First-principles data

## SnSTe (R-3m)
rev-vdW-DF2 results
computed band-gap energy: 0.00 eV

## C14H18Br2At2N2 (P-1), uniaxial strain ∥ [100]: +0.75%
HSE results
computed band-gap energy: 3.53 eV

## C6H3F3 (C2/c)
HSE06+D3(BJ) results
computed band-gap energy: 5.67 eV

## CFI3 (Pnma), in the CBr3F lattice
mBEEF results
computed band-gap energy: 2.03 eV

## F4HLi5 (R-3m), +1.5% (0001) biaxial strain
HSE results
computed band-gap energy: 6.48 eV

## Al2FeIr2MnNb2 (P-4m2)
HSE results
remark: doubtful: the cell isn't fully relaxed
computed band-gap energy: 0.00 eV

## C7H5BrO2 (P21)
DD-r2SCANH results
computed band-gap energy: 4.25 eV

## MgTi3Pt4 (R-3m)
v2-sregTM results
computed band-gap energy: 0.00 eV

## Co2Cu3Ni2 (Imm2), uniaxial strain ∥ [001]: -1%
GGA-PBEsol results
computed band-gap energy: 0.00 eV

## Al5As2N2Sb (Cm)
HSE results
computed band-gap energy: 0.00 eV

## Ca2MoO8Se (I-4), sheared by +5.4% between the [110] and [001] axes
HSE results
computed band-gap energy: 5.52 eV

## ytterbium(II) iodide (YbI2) (Pnma), in the EuI2 lattice
HSE results
computed band-gap energy: 3.33 eV

## β-NaFeO2-type magnesium silicon nitride, at a pressure of 6 GPa
GGA-PBEsol results
computed band-gap energy: 4.34 eV
lab value: MgSiN2 (wurtzite-type superstructure, orthorhombic, Pna21) at ambient pressure: band gap = 5.6 eV (powder, X-ray absorption and emission spectroscopy)

## 6R-tantalum diselenide (R3m), at a pressure of 3 GPa
LDA results
computed band-gap energy: 0.00 eV
lab value: TaSe2 (phase not stated) at ambient pressure: band gap = 0 eV (a metal, no gap)

## Fe2GeMnSi (Pmma)
HSEsol results
computed band-gap energy: 0.00 eV

## Ge2NSc2Y2 (I4/mmm)
r²SCAN results
computed band-gap energy: 0.00 eV

## PdNi4Ag (F-43m)
MS-B86bl results
computed band-gap energy: 0.00 eV

## BaGa2GeO6 (R3), R3 ordered phase, 67% dissimilar pairs
WC results
computed band-gap energy: 3.51 eV

## CoMnRhSi (F-43m), (001) in-plane biaxial strain of -3%, no out-of-plane cell relaxation
HSE12 results
computed band-gap energy: 0.00 eV

## Cr6C5 (C2/m)
r²SCAN results
computed band-gap energy: 0.00 eV

## C5Nb2Si2Zr (P3m1)
vdW-DF2 results
computed band-gap energy: 0.00 eV

## CuZr (Cm), -4.5% strain along [001], no Poisson relaxation
GGA-PBEsol results
computed band-gap energy: 0.00 eV

## HfO4Pt (I41md)
B3PW91 results
computed band-gap energy: 3.05 eV

## nickel molybdate (NiMoO4) (Cmcm), 90° spiral magnetic order
HSE results
computed band-gap energy: 4.14 eV
lab value: NiMoO4 (monoclinic alpha-NiMoO4, C2/m): band gap = 2.35 eV (powder, UV-Vis absorption)